DFT results

Crystal & Space group & System & Method & Remark & Calculated band gap [eV] & expt. \\
\hline
strontium orthotitanate (Sr2TiO4) & No. 55 & - & HSE & - & 4.3 & Sr2TiO4 (I4/mmm): band gap = 3.52 eV (powder, 295 K, diffuse reflectance) \\
Co3YSi2 & No. 191 & no spin & r²SCAN & - & 0.0 & - \\
Ga2CaP2 & No. 194 & - & evGW0 & - & 1.1 & - \\
Al2PtSc & No. 63 & - & r²SCAN & - & 0.0 & - \\
SrPb7Ti12O32 & Cm & - & HSE06+D3 & - & 2.9 & - \\
Ta16Sc15SbO64 & No. 5 & - & HSE & - & 3.7 & - \\
V4Ra3O13 & No. 15 & - & HSE & - & 4.5 & - \\
copper cadmium tin sulfide (Cu2CdSnS4) & No. 82 & - & r2SCAN+rVV10 & - & 0.3 & Cu2CdSnS4 (I-42m): band gap = 1.45 eV \\
Tm2TiO5 & Pnma & - & an optimally tuned hybrid & 4f levels left out & 6.1 & - \\
Be17Zr2 & No. 166 & - & r²SCAN & - & 0.0 & - \\
PbSn4Te5 & I4/mmm & - & HSE & - & 0.3 & - \\
Al3IrZr2 & No. 194 & - & GGA-PBEsol & - & 0.0 & - \\
Zn3Pd & No. 221 & - & r²SCAN & - & 0.0 & - \\
double perovskite strontium aluminum niobate & - & start: r²SCAN & GW (G0W0@r2SCAN) & - & 5.2 & - \\
InCl3 & Cmcm & - & DD-RSH-CAM with spin-orbit coupling & - & 5.0 & - \\
WRh2Zn & P4/mmm & - & r²SCAN & - & 0.0 & - \\